Calculated properties

rigid-ion Morse (force field) predicts that monoclinic ZrO2 (+2% biaxial strain parallel to (001)) has an atomic volume of 12.1 Å^3/atom. Measurements on unstrained ZrO2 (P21/c) find a volume of 11.70 Å³/atom (diffraction).
PET-MAD-S 1.6 (machine-learned potential) predicts that monoclinic Y2Sc3N5 (C2/m) (+1.5% biaxial strain parallel to (001)) has an atomic volume of 13.0 Å^3/atom.
PBE+D4 gives α-MgH2 (P42/mnm) (at 16 GPa) an atomic volume of 7.9 Å^3/atom. In experiments on MgH2 (P42/mnm) at ambient pressure, the volume is 10.27 Å³/atom (diffraction).
MACE-MPA-0 (machine-learned potential) predicts that orthorhombic TiIrO4 (Cmmm) (uniaxial [001] strain of +1%) has a lowest zone-centre optic mode frequency (negative when imaginary) of -181.8 cm-1.
DFT-PBEsol predicts that cubic YO (F-43m) has an atomic volume of 17.7 Å^3/atom.
PET-MAD-S 1.6 (machine-learned potential) gives tetragonal ordered Ge0.75Sn0.25 (P-4m2) a bulk modulus K of 54 GPa.
HSE06@PBE predicts that a 2D sheet of ordered GaTe0.5Se0.5 (+2% uniaxial strain along the shortest lattice vector) (remark: doubtful) has an E_vac − E_CBM of 4.24 eV.
TPSS predicts that trigonal CaAl2Ge2 (P-3m1) (at the lattice parameters of CaAl2Si2) has a mean density of states in a window of roughly ±0.2 eV centred on EF of 0.114 states/eV per atom.